Calculated properties

PET-OMat-S (machine-learned potential) run on Ni2RuSi6 (space group I4/mmm, No. 139) finished: shear modulus (Hill average) = 36.22 GPa, Young's modulus (Hill average) = 100.8 GPa, elastic constant C11 = 207.2 GPa, elastic constant C12 = 109.8 GPa, elastic constant C13 = 141.2 GPa, elastic constant C33 = 196.2 GPa
PET-MAD-S 1.6 (machine-learned potential) run on PbSi2N4 (space group Pm, No. 6) finished: shear modulus (Hill average) = 72.06 GPa, Young's modulus (Hill average) = 186.6 GPa, highest zone-centre vibration of the computed cell = 1008 cm⁻¹
PET-OMAD-S (machine-learned potential) run on TiWAsP (space group Imm2) finished: shear modulus (Hill average) = 103.7 GPa, Young's modulus (Hill average) = 260.6 GPa, Poisson's ratio (Hill average) = 0.257, longitudinal speed of sound in a polycrystal = 5.859 km/s, transverse speed of sound in a polycrystal = 3.351 km/s, elastic Debye temperature = 447.7 K
PET-MAD-S 1.6 (machine-learned potential) run on L10 PdAu (space group P4/mmm) finished: shear modulus (Hill average) = 37.85 GPa, Young's modulus (Hill average) = 104.3 GPa, energy of mixing from Pd and Au in the Fm-3m structure = -78.77 meV/atom, Poisson's ratio (Hill average) = 0.377, longitudinal speed of sound in a polycrystal = 3.527 km/s, transverse speed of sound in a polycrystal = 1.566 km/s
MACE-MPA-0 (machine-learned potential) run on B1 lead(II) selenide finished: shear modulus (Hill average) = 22.02 GPa, Young's modulus (Hill average) = 56.55 GPa, elastic constant C11 = 97.29 GPa, elastic constant C12 = 16.83 GPa, elastic constant C44 = 14.36 GPa, Poisson's ratio (Hill average) = 0.284 [experiment: shear modulus = 26.2 GPa (isotropic average of measured elastic constants), Young's modulus = 65.2 GPa (rock salt, ultrasonic sound velocity), C11 = 123.7 GPa (rock salt, 298 K), C12 = 19.3 GPa (300 K), C44 = 15.9 GPa (300 K), Poisson's ratio = 0.291 (isotropic average of measured elastic constants)]
DFT (PBEsol) run on Zn5CdS3Se3 (space group P3m1, No. 156) finished: shear modulus (Hill average) = 27.61 GPa, Young's modulus (Hill average) = 72.89 GPa, elastic constant C11 = 105.2 GPa, elastic constant C12 = 50.55 GPa
PET-OMAD-S+D3(BJ) (machine-learned potential) run on CdPSe3 (space group R-3, No. 148) finished: shear modulus (Hill average) = 19.46 GPa, Young's modulus (Hill average) = 49.81 GPa, elastic constant C11 = 87.22 GPa, elastic constant C12 = 30.78 GPa, elastic constant C13 = 20.48 GPa, elastic constant C33 = 44.02 GPa
Stillinger-Weber (force field) run on Zn4SSeTe2 (space group Pmm2, No. 25) finished: shear modulus (Hill average) = 32.58 GPa, Young's modulus (Hill average) = 86.19 GPa, highest zone-centre vibration of the computed cell = 419.1 cm⁻¹, Poisson's ratio (Hill average) = 0.323, longitudinal speed of sound in a polycrystal = 4.882 km/s, transverse speed of sound in a polycrystal = 2.497 km/s
GFN1-xTB (tight binding) run on Al8As7P (space group P3m1, No. 156) finished: shear modulus (Hill average) = 29.05 GPa, Young's modulus (Hill average) = 76.21 GPa, highest zone-centre vibration of the computed cell = 400.8 cm⁻¹, energy of mixing from AlAs and AlP in the P63mc structure = -11.48 meV/atom, Poisson's ratio (Hill average) = 0.312, Vickers hardness (empirical estimate) = 4.387 GPa
SevenNet-0 (machine-learned potential) run on AgGaO2 (silver gallium oxide) (space group P3m1, No. 156) finished: shear modulus (Hill average) = 14.46 GPa, Young's modulus (Hill average) = 41.24 GPa, elastic constant C11 = 110.3 GPa, elastic constant C12 = 77.57 GPa, elastic constant C13 = 73.72 GPa, elastic constant C33 = 188.8 GPa
DFT (PBEsol) run on Ga3AlP2As2 (space group Pm, No. 6) finished: shear modulus (Hill average) = 46.36 GPa, Young's modulus (Hill average) = 116.0 GPa, energy of mixing from Al2PAs and Ga2PAs in the Pmn21 structure = -0.839 meV/atom, Poisson's ratio (Hill average) = 0.251, Vickers hardness (empirical estimate) = 7.001 GPa, longitudinal speed of sound in a polycrystal = 5.666 km/s
PET-OMAD-S (machine-learned potential) run on Ti2HfN3 (space group P-3m1, No. 164) finished: shear modulus (Hill average) = 154.5 GPa, Young's modulus (Hill average) = 385.5 GPa, elastic constant C11 = 440.2 GPa, elastic constant C12 = 125.3 GPa, elastic constant C13 = 185.2 GPa, elastic constant C33 = 419.2 GPa
PET-OMat-S (machine-learned potential) run on Co4TiZr3Sb4 (space group P-43m, No. 215) finished: shear modulus (Hill average) = 77.72 GPa, Young's modulus (Hill average) = 195.3 GPa, highest zone-centre vibration of the computed cell = 259.1 cm⁻¹, energy of mixing from TiCoSb and ZrCoSb in the F-43m structure = 10.83 meV/atom, Poisson's ratio (Hill average) = 0.256, longitudinal speed of sound in a polycrystal = 5.506 km/s
PET-MAD-S 1.6+D3(BJ) (machine-learned potential) run on VAlC2 (space group R3m, No. 160) finished: shear modulus (Hill average) = 66.92 GPa, Young's modulus (Hill average) = 177.9 GPa, elastic constant C11 = 292.8 GPa, elastic constant C12 = 138.5 GPa, elastic constant C13 = 107.9 GPa, elastic constant C33 = 274.4 GPa
PET-OMat-S (machine-learned potential) run on NiFe3Sb7As (space group Pm, No. 6) finished: shear modulus (Hill average) = 49.10 GPa, Young's modulus (Hill average) = 124.3 GPa, highest zone-centre vibration of the computed cell = 275.5 cm⁻¹, energy of mixing from Fe3NiSb8 and Fe3NiAs8 in the P2/m structure = 17.90 meV/atom, Poisson's ratio (Hill average) = 0.266, longitudinal speed of sound in a polycrystal = 4.400 km/s
DFT (PBE) run on Al3GaAsSb3 (space group R3m, No. 160) finished: shear modulus (Hill average) = 30.48 GPa, Young's modulus (Hill average) = 76.34 GPa, elastic constant C11 = 96.25 GPa, elastic constant C12 = 31.33 GPa, elastic constant C13 = 25.61 GPa, elastic constant C33 = 104.4 GPa
MACE-MPA-0 (machine-learned potential) run on MgZnCdO3 (space group Cm) finished: shear modulus (Hill average) = 30.07 GPa, Young's modulus (Hill average) = 82.29 GPa, highest zone-centre vibration of the computed cell = 531.4 cm⁻¹, energy of mixing from MgZn2O3 and MgCd2O3 in the Cm structure = 5.863 meV/atom
PET-OMat-S (machine-learned potential) run on Ti4AlCN2 (space group P3m1) finished: shear modulus (Hill average) = 129.8 GPa, Young's modulus (Hill average) = 314.8 GPa, elastic constant C11 = 352.2 GPa, elastic constant C12 = 93.59 GPa, elastic constant C13 = 103.2 GPa, elastic constant C33 = 338.9 GPa
SevenNet-l3i5 (machine-learned potential) run on ZnHg2CdS4 (space group Amm2, No. 38) finished: shear modulus (Hill average) = 15.90 GPa, Young's modulus (Hill average) = 43.33 GPa, highest zone-centre vibration of the computed cell = 281.1 cm⁻¹, energy of mixing from Cd3ZnS4 and Hg3ZnS4 in the Amm2 structure = 1.151 meV/atom, Poisson's ratio (Hill average) = 0.363, longitudinal speed of sound in a polycrystal = 3.549 km/s
SevenNet-l3i5 (machine-learned potential) run on CuAlTe2 (space group R-3m) finished: shear modulus (Hill average) = 22.36 GPa, Young's modulus (Hill average) = 59.55 GPa, elastic constant C11 = 101.7 GPa, elastic constant C12 = 39.64 GPa, elastic constant C13 = 39.93 GPa, elastic constant C33 = 89.30 GPa
GFN1-xTB (tight binding) run on Al2Ga4P3As3 (space group P1) finished: shear modulus (Hill average) = 31.72 GPa, Young's modulus (Hill average) = 80.84 GPa, highest zone-centre vibration of the computed cell = 386.4 cm⁻¹, energy of mixing from Al2PAs and Ga2PAs in the R3m structure = -34.61 meV/atom, Poisson's ratio (Hill average) = 0.274, Vickers hardness (empirical estimate) = 4.790 GPa
PET-OMat-S (machine-learned potential) run on Ga2AlIn3N6 (space group P31m, No. 157) finished: shear modulus (Hill average) = 76.95 GPa, Young's modulus (Hill average) = 194.8 GPa, highest zone-centre vibration of the computed cell = 675.8 cm⁻¹, energy of mixing from InGaN2 and InAlN2 in the P3m1 structure = -1.172 meV/atom
DFT (PBE) run on Hg2SSe (space group P6_3mc, No. 186) (remark: doubtful) finished: shear modulus (Hill average) = 13.61 GPa, Young's modulus (Hill average) = 37.19 GPa, elastic constant C11 = 65.01 GPa, elastic constant C12 = 40.89 GPa, elastic constant C13 = 31.86 GPa, elastic constant C33 = 77.39 GPa
MACE-MPA-0 (machine-learned potential) run on CsRbSe3 (space group Cmc21) finished: shear modulus (Hill average) = 4.33 GPa, Young's modulus (Hill average) = 11.43 GPa, highest zone-centre vibration of the computed cell = 232.3 cm⁻¹, energy of mixing from Rb2Se3 and Cs2Se3 in the Cmc21 structure = 7.183 meV/atom, Poisson's ratio (Hill average) = 0.321, longitudinal speed of sound in a polycrystal = 2.059 km/s